{"compound": "PdNi3Au3In5", "space_group": "P3m1", "method": "DFT-r2SCAN", "average volume per atom [Å³ per atom]": 19}
{"compound": "RhCo3Al4", "space_group": "P4/mmm", "method": "DFT-r2SCAN", "average volume per atom [Å³ per atom]": 12}
{"compound": "InSb3S2Te4", "space_group": "Pm", "system": "ε_biax = +1% in the (001) plane", "method": "HSE06+D3", "average volume per atom [Å³ per atom]": 31}
{"compound": "MgZn3Se2Te2", "space_group": "Cmm2", "method": "DFT-PBEsol", "average volume per atom [Å³ per atom]": 26}
{"compound": "Sc3Ga2Al2N7", "space_group": "R3m", "method": "r2SCAN+D3(BJ)-ATM", "average volume per atom [Å³ per atom]": 10}
{"compound": "Ag2HgSnS2Se2", "space_group": "Cm", "method": "TM", "average volume per atom [Å³ per atom]": 26}
{"compound": "CaAgGe", "space_group": "P63/mmc", "method": "BEEF-vdW", "average volume per atom [Å³ per atom]": 23}
{"compound": "VSnPtS6", "space_group": "P3m1", "method": "rev-vdW-DF2", "average volume per atom [Å³ per atom]": 20}
{"compound": "Sr3PbCu2O6", "space_group": "P1", "system": "C2-type ordering", "method": "DFT-PBEsol", "average volume per atom [Å³ per atom]": 14}
{"compound": "C8H12S4", "space_group": "P-1", "method": "HSE06+D3", "average volume per atom [Å³ per atom]": 11}
{"compound": "HfFeIr2", "space_group": "P4/mmm", "method": "DFT (LDA)", "average volume per atom [Å³ per atom]": 14}
{"compound": "C13H10N4O5", "space_group": "C2", "system": "ε_biax = +1.5% in the (010) plane", "method": "r2SCAN+D3(BJ)-ATM", "average volume per atom [Å³ per atom]": 10, "measured": "unstrained C13H10N4O5 (C2): volume 9.89 Å³/atom (120 K, diffraction)"}